Simulation summary

We ran DFT (LDA) on CsNaZnS2 (C2/c) and found that its volume is 24.7 Å³ per atom. We ran DFT (r2SCAN) on Ge1 Mn4 Os1 (No. 65) and found that its volume is 13.9 Å³ per atom. When Pt2 W1 (No. 12) is calculated with EAM (force field), the volume is 16.1 Å³ per atom. We ran PET-OMat-S (machine-learned potential) on C4 Nb4 Ti1 (No. 87) and found that its volume is 12.4 Å³ per atom. When Al2 In1 O6 Sc1 (No. 8) is calculated with MACE-MPA-0 (machine-learned potential), the volume is 10.4 Å³ per atom. We ran vdW-DF2 on Sr4SbAsBr2 (I-4m2) and found that its volume is 36.6 Å³ per atom. We ran DFT (r2SCAN) on ordered LaPdAl₁.₅Ga₀.₅Ge (No. 5) and found that its volume is 19.7 Å³ per atom. We ran r2SCAN+rVV10 on BaPb2C2O6F2 (R-3m) and found that its volume is 13.6 Å³ per atom. Experiment gives it a volume of 14.03 Å³/atom (293 K, diffraction). We ran PET-MAD-S 1.6 (machine-learned potential) on Ba1 Sn2 Zn1 (No. 63) and found that its volume is 29.1 Å³ per atom. When Al5 Cu1 (No. 47) is calculated with DFT-PBEsol, the volume is 15.2 Å³ per atom. When Cd2HgZn2S5 (Cm) is calculated with hybrid DFT (HSE06), the volume is 23.2 Å³ per atom. We ran DFT-PBEsol on Sn2Ge3C (Cm) and found that its volume is 21.9 Å³ per atom. We ran DFT-PBEsol on Nb5 Ni1 (No. 65) and found that its volume is 16.3 Å³ per atom. Measurements on Nb5 Ni1 (Fd-3m) find a volume of 16.44 Å³/atom (diffraction). When ordered Hf₀.₅Ti₁.₅Ru (No. 38) is calculated with MACE-MPA-0 (machine-learned potential), the volume is 16.0 Å³ per atom. When Hf4CoP (P4/mcc) is calculated with DFT-PBEsol, the volume is 17.4 Å³ per atom. We ran DFT (r2SCAN) on Ni2As (Fm-3m) and found that its volume is 13.3 Å³ per atom. When Ca4 Mg1 S2 Te3 (No. 44) is calculated with mBEEF, the volume is 28.3 Å³ per atom. When Ir12 Sc1 V3 (No. 229) is calculated with SOGGA, the volume is 13.8 Å³ per atom. When As1 K1 Li2 (No. 59) is calculated with PET-MAD-S 1.6 (machine-learned potential), the volume is 23.0 Å³ per atom. We ran DFT (r2SCAN) on Au2HgSiSTe3 (Cm) and found that its volume is 28.6 Å³ per atom. We ran hybrid DFT (HSE06) on Cl4 Cs2 I2 Sn1 (No. 139) and found that its volume is 38.3 Å³ per atom. When Ga4NP2Sb (Fmm2) is calculated with PET-MAD-S 1.6 (machine-learned potential), the volume is 19.2 Å³ per atom. When Ni1 Sc1 Sn1 (No. 189) is calculated with DFT-PBEsol, the volume is 17.2 Å³ per atom. Experiment gives Ni1 Sc1 Sn1 (Pnma) a volume of 18.03 Å³/atom (diffraction). We ran DFT-PBEsol on Ir2 Sc3 Zn1 (No. 123) and found that its volume is 16.8 Å³ per atom. We ran DFT-PBEsol on brownmillerite Ca₂Al₂O₅ and found that its volume is 11.3 Å³ per atom. When Hf2 Pd1 S6 (No. 2) is calculated with PET-MAD-S 1.6 (machine-learned potential), the volume is 21.8 Å³ per atom. We ran DFT-PBEsol on Ag1 O2 Rb3 S1 Tl2 (No. 115) and found that its volume is 29.4 Å³ per atom. We ran DFT-PBEsol on Pt2 Ta1 V1 (No. 12) and found that its volume is 14.9 Å³ per atom. When La4Po3Te (Pm-3m) is calculated with PET-MAD-S 1.6 (machine-learned potential), the volume is 35.2 Å³ per atom. We ran DFT-PBEsol on Hf2 Si2 Ta1 Zr1 (No. 42) and found that its volume is 17.6 Å³ per atom. We ran DFT-PBEsol on Au5 Cu4 Ge1 (No. 123) and found that its volume is 14.9 Å³ per atom. We ran DFT-PBEsol on MoNi2Si2 (P4/mbm) and found that its volume is 11.8 Å³ per atom.